First-principles data

crystal & space group & experimental value & functional & remark & formation energy [eV/atom] \\
\hline
Y2SiWO8 & I-4 & - & HSE & - & -3.1 \\
CoMoTi4 & Cmmm & - & HSE & - & 0.0 \\
TaCo6Si4 & P-6m2 & - & BEEF-vdW & doubtful: it includes the strain energy of another functional's geometry & -0.4 \\
Sn3Ge12C & P3m1 & - & BLYP & - & 0.2 \\
CuPdSc2 & Fm-3m & - & GGA-PBEsol & - & -0.6 \\
Pb2ZnWO6 & Fm-3m & - & r2SCAN+rVV10 & - & -1.9 \\
LiZrPtIn & P4/nmm & - & vdW-DF & - & -0.6 \\
InSr & Pm-3m & - & r²SCAN & - & -0.5 \\
V2TaC2 & Cmc21 & - & r²SCAN & - & -0.6 \\
Ta2SrPb3S9 & P-3m1 & - & MS0 & doubtful: it includes the strain energy of another functional's geometry & -0.7 \\
InCuNiPd & Pmmm & - & HSE & - & -0.3 \\
Zn5Au & Cmmm & - & r²SCAN & - & -0.1 \\
MoWSe6 & P3m1 & - & mBEEF & doubtful: it includes the strain energy of another functional's geometry & 0.2 \\
SiS2 & Pa-3 & SiS2 (Ibam): formation enthalpy -250 kJ/mol (298 K, thermochemical tables) & r2SCAN+rVV10 & doubtful: it includes the strain energy of another functional's geometry & -0.3 \\
SrBF5 & Pmn21 & - & WC & - & -3.5 \\
Bi2PbO4 & C2/m & - & MACE-MPA-0 (machine-learned potential) & - & -1.2 \\
Al5CuPt4 & P4/mmm & - & HSE & doubtful: it includes the strain energy of another functional's geometry & -0.9 \\
GaB4AsSb4 & R3m & - & GGA-PBEsol & - & 0.3 \\
CaCd & Pnma & - & GGA-PBEsol & - & -0.3 \\
Al5ScAs5Se & P1 & - & r²SCAN & - & -0.5 \\
Pb3Si13 & R3m & - & PET-OMat-S (machine-learned potential) & - & 0.3 \\
InSbSeTe2 & R3m & - & TPSS & doubtful: it includes the strain energy of another functional's geometry & -0.3 \\
RuCoCu2Al6 & P3m1 & - & HSE & - & -0.4 \\
Cu2LuSi & Cmcm & - & GGA-PBEsol & - & -0.5 \\
B4NP2Sb & P3m1 & - & HSE & doubtful: it includes the strain energy of another functional's geometry & 0.2 \\
YbScRh2Te2 & P-4m2 & - & PET-OMat-S (machine-learned potential) & - & -1.1 \\
Pt3Hf2Ca & P4/mmm & - & LAK & doubtful: it includes the strain energy of another functional's geometry & -1.1 \\
PtCoCd2N & P4/mmm & - & GGA-PBEsol & - & 0.2 \\
Pt3HfSe6Te2 & P3m1 & - & HSE06+D3(BJ) & doubtful: it includes the strain energy of another functional's geometry & -0.7 \\
NiRu9 & P-6m2 & - & DFT-LDA & doubtful: it includes the strain energy of another functional's geometry & 0.0 \\
Rb3RhH6 & Fm-3m & - & LAK & - & -0.4 \\
InKCl3 & R-3 & - & SevenNet-l3i5 (machine-learned potential) & - & -1.5 \\